Calculated properties

Q: What does r2SCAN meta-GGA give for actinium nitride [P6$_{3}$mc] (biaxially strained by +1.5% in the (0001) plane)?
A: The lowest ω$_{opt}$(Γ) (< 0 if imaginary) is 70.56 1/cm.

Q: What does DFT (PBEsol) give for orthorhombic dicalcium silicide ([100], [010] shear strain component = +3.6%)?
A: The lowest ω$_{opt}$(Γ) (< 0 if imaginary) is 93.03 1/cm.

Q: What does DFT (PBEsol) give for Mg$_{4}$SeTe$_{3}$ [P$\bar{4}$m2]?
A: The lowest ω$_{opt}$(Γ) (< 0 if imaginary) is 42.53 1/cm.

Q: What does r2SCAN+D3(BJ) give for tausonite (strontium titanium oxide) (biaxially strained by +4.5% in the (001) plane)?
A: The lowest ω$_{opt}$(Γ) (< 0 if imaginary) is -285.6 1/cm and the direction-averaged optical dielectric constant is 5.727.
As measured, unstrained SrTiO3 (Pm-3m) has an electronic permittivity of 5.8 (powder, infrared reflectivity fit).

Q: What does SevenNet-0 (machine-learned potential) give for NiCo$_{2}$Si$_{6}$ [P$\bar{3}$m1] (biaxially strained by -2.4% in the (0001) plane)?
A: The lowest ω$_{opt}$(Γ) (< 0 if imaginary) is 77.80 1/cm.

Task: estimate the DFT (PBE) result for TiAs [Fm-3m] (-3% biaxial strain in the (001) plane).
Answer: lowest ω$_{opt}$(Γ) (< 0 if imaginary) 238.9 1/cm

Q: What does MACE-MPA-0 (machine-learned potential) give for MoCoGe [P-62m]?
A: The lowest ω$_{opt}$(Γ) (< 0 if imaginary) is 52.80 1/cm.

Task: estimate the PET-MAD-S 1.6 (machine-learned potential) result for AlN [P63/mmc] (+1.5% uniaxial strain along [11-20], other dimensions held).
Answer: lowest ω$_{opt}$(Γ) (< 0 if imaginary) 172.6 1/cm

Task: estimate the DFT (PBE) result for antifluorite lithium selenide [Fm$\bar{3}$m].
Answer: lowest ω$_{opt}$(Γ) (< 0 if imaginary) 272.9 1/cm

Q: What does DFT (PBE) give for gallium(III) nitride (biaxially strained by +1.5% in the (0001) plane)?
A: The lowest ω$_{opt}$(Γ) (< 0 if imaginary) is 137.4 1/cm, the direction-averaged optical dielectric constant is 6.163 and the mean long-wavelength refractive index is 2.483.
Experimentally, unstrained GaN (wurtzite, P63mc) has an electronic permittivity of 5.35 (high-frequency) and a refractive index of 2.3 (infrared).

Task: estimate the MACE-MPA-0 (machine-learned potential) result for TiV2Si2C5 [R3m].
Answer: lowest ω$_{opt}$(Γ) (< 0 if imaginary) 98.25 1/cm

Q: What does DFT (PBE) give for SnSi$_{3}$Ge$_{4}$ [P$\bar{4}$3m]?
A: The lowest ω$_{opt}$(Γ) (< 0 if imaginary) is 74.64 1/cm.

Task: estimate the DFT (PBE) result for TiSnBa$_{2}$O$_{6}$ [Pmm2] (same cell size and shape as Pb$_{2}$SnTiO$_{6}$).
Answer: lowest ω$_{opt}$(Γ) (< 0 if imaginary) 94.67 1/cm and direction-averaged optical dielectric constant 4.677

Q: What does DFT (PBE) give for Tl$_{3}$SbO$_{3}$ [R3m]?
A: The lowest ω$_{opt}$(Γ) (< 0 if imaginary) is -65.76 1/cm, the direction-averaged optical dielectric constant is 6.730 and the mean long-wavelength refractive index is 2.594.

Task: estimate the PET-OMat-S (machine-learned potential) result for Ta5C6 [P63/mcm].
Answer: lowest ω$_{opt}$(Γ) (< 0 if imaginary) 89.67 1/cm

Q: What does PET-OMat-S (machine-learned potential) give for HfSi$_{4}$C$_{5}$ [R3m]?
A: The lowest ω$_{opt}$(Γ) (< 0 if imaginary) is 21.46 1/cm.

Q: What does DFT (PBE) give for AlBiYScO$_{6}$ [R3]?
A: The lowest ω$_{opt}$(Γ) (< 0 if imaginary) is 110.9 1/cm.

Task: estimate the PET-MAD-S 1.6 (machine-learned potential) result for GeSi$_{3}$O$_{8}$ [Cmmm] (biaxially strained by +3% in the (010) plane).
Answer: lowest ω$_{opt}$(Γ) (< 0 if imaginary) 234.4 1/cm

Task: estimate the MACE-MPA-0 (machine-learned potential) result for Zn$_{3}$Cd$_{2}$MgO$_{6}$ [P3m1].
Answer: lowest ω$_{opt}$(Γ) (< 0 if imaginary) 32.81 1/cm

Q: What does MACE-MPA-0 (machine-learned potential) give for AuIn$_{2}$Sb$_{3}$ [P$\bar{3}$m1]?
A: The lowest ω$_{opt}$(Γ) (< 0 if imaginary) is 32.15 1/cm.

Task: estimate the PET-OMat-S (machine-learned potential) result for Ni$_{3}$Co$_{3}$Fe$_{2}$ [Pmmm].
Answer: lowest ω$_{opt}$(Γ) (< 0 if imaginary) 154.5 1/cm

Task: estimate the MACE-MPA-0+D3(BJ) (machine-learned potential) result for Zn$_{3}$CdMgO$_{5}$ [R3m].
Answer: lowest ω$_{opt}$(Γ) (< 0 if imaginary) 42.68 1/cm

Task: estimate the MACE-MPA-0+D3(BJ) (machine-learned potential) result for potassium nonachlorodimolybdate(III) [P6$_{3}$/mmc].
Answer: lowest ω$_{opt}$(Γ) (< 0 if imaginary) -31.39 1/cm

Q: What does PBEsol+U give for Li2MnO2 [P-3m1]?
A: The lowest ω$_{opt}$(Γ) (< 0 if imaginary) is 218.0 1/cm.